crystal & space group & system & observed & theory & remark & result \\
\hline
LiTaO3 & Cmcm & - & LiTaO3 (R3c): smallest direct gap 4.9 eV (298 K) & DFT (LDA) & - & calculated smallest direct gap 3.679 eV \\
HfCd$_{2}$ & P6$_{3}$/mmc & - & - & optB88-vdW & - & volume 21 Å³/atom \\
scandium niobate & P$\bar{4}$m2 & - & ScNbO4 (monoclinic wolframite-type, P2/c): band gap 4.8 eV (powder, UV-vis diffuse reflectance) & RPBE & - & calculated smallest direct gap 2.116 eV \\
MnPtNi$_{2}$ & Pmm2 & - & - & DFT-PBEsol & doubtful: it includes the strain energy of another functional's geometry & formation energy -0.2 eV/atom \\
TiGaCl$_{6}$ & R3 & - & - & PBE0 & - & calculated band gap 2.9 eV \\
CdCoF$_{4}$ & Cmmm & spins antiparallel between neighbouring (001) planes & - & HSE03 & - & magnetic moment 0.0 μB/atom \\
Nb$_{3}$Mo$_{3}$Al$_{2}$ & Pmm2 & +1.6% axial strain in the [100] direction & - & DFT-r2SCAN & - & volume 16 Å³/atom \\
YLuTa$_{2}$O$_{8}$ & P2 & under biaxial strain of +2.4% in the (010) plane, other dimensions fixed & - & HSE06@PBE & - & calculated smallest direct gap 6.325 eV \\
Ga6Te3Se2S & - & sheet, +3% biaxial strain in its plane & - & HSE06@PBE & doubtful & electron affinity 4.2 eV \\
K$_{2}$Ti$_{3}$VO$_{9}$ & C2/m & - & - & PBE+U & - & lattice constant a 18.62 Å; lattice constant b 3.831 Å; lattice constant c 12.12 Å; β of the conventional cell 107.2 ° \\
WMoO6 & P4mm & at 3 GPa & - & DFT-PBE & doubtful & lowest optical phonon at the zone centre (negative if imaginary) -295.8 cm⁻¹ \\
SrBaZr$_{2}$O$_{6}$ & P4/mmm & +1.5% axial strain in the [100] direction & - & DFT-PBEsol & - & volume 15 Å³/atom \\
ScInAlN$_{3}$ & P3m1 & - & - & DFT-r2SCAN & - & hole mass (harmonic mean over directions) 0.867 m_e \\
AlGe$_{2}$TaO$_{6}$ & P4/mmm & - & - & DFT-PBE & - & electron effective mass 0.24 m_e \\
Ge$_{2}$As$_{2}$Te$_{5}$ & P$\bar{3}$m1 & +3% axial strain in the [11$\bar{2}$0] direction & - & rev-vdW-DF2 & - & mean transverse strain -0.923 % \\
ZrTaN$_{2}$ & P$\bar{3}$m1 & lattice fixed to that of ZrMoN$_{2}$ & - & LDA (VWN) & - & density of states within about 0.2 eV of the Fermi level 0.393 states/eV per atom; mean Fermi velocity 5.144 10⁵ m/s \\
ordered Cd$_{0.5}$Zn$_{0.5}$Te & P3m1 & uniaxial [11$\bar{2}$0] strain of -3%, laterally clamped & - & HSE06@PBE & - & calculated smallest direct gap 1.344 eV \\
Re$_{2}$O$_{4}$Cl$_{5}$ & P1 & +1.5% biaxial strain parallel to (001) & - & rev-vdW-DF2 & - & calculated band gap 0.6 eV \\
rock-salt SrS & Fm-3m & - & volume 27.26 Å³/atom (diffraction) & DFT-PBE & - & volume 28 Å³/atom \\
WMoSi$_{2}$C$_{4}$ & P3m1 & P3m1-type order, 10% pairs of dissimilar atoms & - & AM05 & - & density of states within about 0.4 eV of the Fermi level 0.371 states/eV per atom \\
TaPtSe$_{4}$ & P2/m & - & - & rev-vdW-DF2 & - & formation energy -0.5 eV/atom \\
rock-salt lanthanum phosphide & - & - & volume 27.34 Å³/atom (diffraction) & DFT-PBE & - & volume 28 Å³/atom \\
Fe$_{3}$CoTe$_{4}$ & P$\bar{4}$m2 & -1.5% biaxial strain parallel to (001) & - & rev-vdW-DF2 & - & volume 21 Å³/atom \\
copper iron selenide & P$\bar{4}$2m & - & - & PW91 & not the ground state; doubtful: it includes the strain energy of another functional's geometry & formation energy -0.1 eV/atom \\
TiGeO$_{4}$ & Cmmm & - & - & MACE-MPA-0 (machine-learned potential) & without LO-TO splitting & highest zone-center phonon 773 cm-1 \\
InGaPAs & R3m & -0.5% biaxial strain in the (0001) plane & - & DFT-PBEsol & - & lowest optical phonon at the zone centre (negative if imaginary) 52.29 cm⁻¹ \\
KLaZr2O6 & Pmm2 & - & - & PBE0@PBE & - & calculated band gap 5.9 eV \\
InAg3O2 & Cmce & -1.5% biaxial strain in the (100) plane & - & MS2 & - & density of states within about 0.4 eV of the Fermi level 0.112 states/eV per atom \\
Fe$_{2}$Co$_{4}$InAl & R$\bar{3}$m & +3.6% biaxial strain parallel to (0001) & - & DFT-PBE & - & magnetic moment 1.3 μB/atom \\
Al2PAs & P3m1 & on the lattice of Ga2PAs & - & r2SCAN+D3(BJ) & - & calculated smallest direct gap 2.263 eV \\
B$_{4}$N$_{3}$P & Cm & - & - & DFT-PBEsol & - & volume 7 Å³/atom \\
TiMoN$_{2}$ & P$\bar{3}$m1 & 15 GPa & - & DFT-PBEsol & - & lattice constant a 2.789 Å; lattice constant c 5.474 Å; density 7.735 g/cm³; mean distance to the nearest neighbour 2.099 Å \\